Calculated properties

[r2SCAN+rVV10] CuH2F4 (space group P21/c): largest atomic magnetic moment = 0.73 μ_B, saturation magnetisation μ_0M_s = 0.00 T, min(E_non-FM) − EFM = -25 meV per magnetic atom
[DFT (r2SCAN)] ZrF4 (space group P21/c): heat of formation = -4.0 eV per atom [measured: ZrF4 (C2/c): formation enthalpy -3.86 eV/atom (single crystal, 298 K)]
[DFT-PBE] NiWO4 (space group P2/c): mean atomic volume = 11 Å^3/atom [measured: volume 10.65 Å³/atom (diffraction)]
[r2SCAN+rVV10] Sr3La2Hf3O12 (space group P1): total magnetic moment per atom = 0.0 μB per atom
[DFT-PBE] Cr3Se4 (space group C2/m): mass density = 5.88 g/cm3, decomposition energy (negative if stable) = 2 meV atom⁻¹, E_coh = 3.76 eV per atom, electronic DOS g(EF) = 0.26 per eV per atom [measured: density 5.818 g/cm³ (monoclinic, NiAs-related, X-ray density, X-ray diffraction)]
[r2SCAN+rVV10] CsLiZnS2 (space group P222): total magnetic moment per atom = 0.0 μB per atom
[r2SCAN+U] Rb13Fe4O17 (space group P-1): mass density = 3.90 g/cm3, decomposition energy (negative if stable) = 24 meV atom⁻¹
[DFT (r2SCAN)] CeFe8Rh4 (space group I4/mmm): mean atomic volume = 15 Å^3/atom